formula  space group  functional  result  experimental value
defect chalcopyrite CdAl2Se4  I-4  GW (G0W0 from r2SCAN)  computed band gap 3.71 eV  optical gap = 2.95 eV (assuming a direct transition, at room temperature, by optical transmittance and reflectance, on a single crystal)
K3PdF6  P21/c  r2SCAN  magnetization M 0.10 μB per atom  -
Sr5Pd2Au  I4/mcm  r2SCAN  distance between nearest palladium atoms 2.78 Å; nearest-neighbour Sr–Pd distance 3.21 Å; nearest-neighbour Sr–Au distance 3.47 Å  -
rhombohedral MoTeSe  R3m  r2SCAN+rVV10 shifted to the HSE06 gap  refractive index at 589 nm (E ⊥ c) 5.55; c-axis refractive index at 589 nm 3.84  -
monoclinic ThCs2Br2Cl4  C2/m  r2SCAN+rVV10  5p-projected electron count per Cs site in the occupied bands 6.0; occupied Cs 5p band center relative to the valence band maximum -6.06 eV; 6d-projected electron count per Th site in the occupied bands 2.1; 5f-projected electron count per Th site in the occupied bands 0.6; occupied Th 5f band center relative to the valence band maximum -0.81 eV; 4p-projected electron count per Br site in the occupied bands 5.5  -
CaPt2Sn  P63/mmc  r2SCAN  imaginary dielectric function ε2 (interband only) at 0.5 eV 73; imaginary dielectric function ε2 (interband only) at 0.75 eV 39; imaginary dielectric function ε2 (interband only) at 1 eV 18; imaginary dielectric function ε2 (interband only) at 1.25 eV 13; imaginary dielectric function ε2 (interband only) at 1.5 eV 11; imaginary dielectric function ε2 (interband only) at 2 eV 11  -
rhombohedral TlNa2AsBr6  R3  r2SCAN+rVV10  conduction-band effective mass 1.40 m_0  -
Ag6ZnSb  P4/mmm  r2SCAN  Fermi-level density of states g(EF) in the presence of SOC 0.31 per eV per atom  -
Rb2TcF6  P-3m1  r2SCAN  electron effective mass in the ab plane 30 m_0  -
ScPd5S  P4/mmm  r2SCAN  absorption cross section per unit volume of a small sphere in water from 400 to 700 nm 15 μm²/μm³; absorption cross section per unit volume of a small sphere in water from 700 to 1350 nm 3.0 μm²/μm³  -
triclinic PbCu4As3O12  P-1  r2SCAN  magnetisation μ0M 0.094 T; Fermi-level spin polarization -100 %  -
orthorhombic barium zinc antimonide (BaZn2Sb2)  Pnma  r2SCAN+rVV10  nearest-neighbour Zn–Sb distance 2.65 Å; nearest-neighbour Ba–Sb distance 3.48 Å  -